Cs2Se3 in Cmc21; GGA-PBE; volume 41 A^3/atom; vs experiment: volume 37.86 Å³/atom (diffraction)
MnS (manganese monosulfide) in R-3m, v_Mn^{×}, S-rich limit, 28-atom supercell; SevenNet-0 (machine-learned potential); E_f -1.0 eV
CdHgZnTe3 in Imm2, (010) surface, 4.6 Å film; GGA-PBE; electron affinity χ 3.7 eV
GeCrTe3 in R-3, free-standing 2D crystal, 1L nanosheet; HSE06 hybrid DFT; theoretical bandgap 1.0 eV; vs experiment: bulk GeCrTe3 (R-3): band gap 0.6 eV (indirect, approximate)
SrNi2Ge2 in I4/mmm, (100) facet, 6.3 Å thick layer; GGA-PBE; average DOS within approximately ±0.2 eV of the Fermi level 0.490 states/eV per atom
La4CuNiO8 in Cmmm; PBE+U; magnetic moment 0.1 μB per atom
Hf3ZrO8 in Pmm2, N substituting for O (site 3 of 6), 3.12% N; HSE06 hybrid DFT; theoretical largest energy gap near the Fermi level 3.656 eV; theoretical energy separation between the highest filled and lowest empty states 1.424 eV; total magnetic moment per cell 1 Bohr magnetons; largest single-site spin moment (m_max) 0.574 Bohr magnetons
ordered K1.5Na0.5Ga3 in I4mm; GGA-PBE (remark: doubtful: it includes the strain energy of another functional's geometry); mixing energy relative to K2Ga3 and Na2Ga3 in the I4/mmm structure 5.148 meV/atom
PbSe in Cmcm; rev-vdW-DF2; E_form -0.5 eV/atom; vs experiment: PbSe (cubic, Fm-3m): formation enthalpy -100 kJ/mol (298 K)
ordered LaGa0.5Al0.5O3 in R-3; MACE-MPA-0 (machine-learned potential); lowest zone-centre optic mode frequency (negative when imaginary) 41.74 cm-1
Co3Ge2 in P-6m2, (11-20) surface, 3.9 Å film; PET-OMat-S (machine-learned potential); surface energy per unit area 1.3 J/m2
K4ZnP2 in R-3m, S substituting for P, 1 in 8; GGA-PBE; theoretical largest energy gap near the Fermi level 0.845 eV; theoretical energy separation between the highest filled and lowest empty states 0.000 eV
rocksalt titanium monocarbide in Fm-3m, v_Ti^{×}, Ti-rich limit, 32-atom supercell; GGA-PBE (remark: doubtful: it includes the strain energy of another functional's geometry); E_f 8.7 eV
2H-tungsten telluride, free-standing 2D crystal, N = 4 layers; DFT-LDA; electron affinity χ 4.0 eV
PtCoOSe in R3m, (11-20) facet, 9.2 Å thick layer; PET-MAD-S 1.6 (machine-learned potential); surface energy per unit area 0.9 J/m2
ordered ZnSe0.5Te0.5 in P3m1, (11-20) facet, 6.2 Å thick layer; HSE06 hybrid DFT; theoretical minimum direct energy gap 3.088 eV; vs experiment: bulk ZnSe0.5Te0.5 (alloy, F-43m): band gap 2.12 eV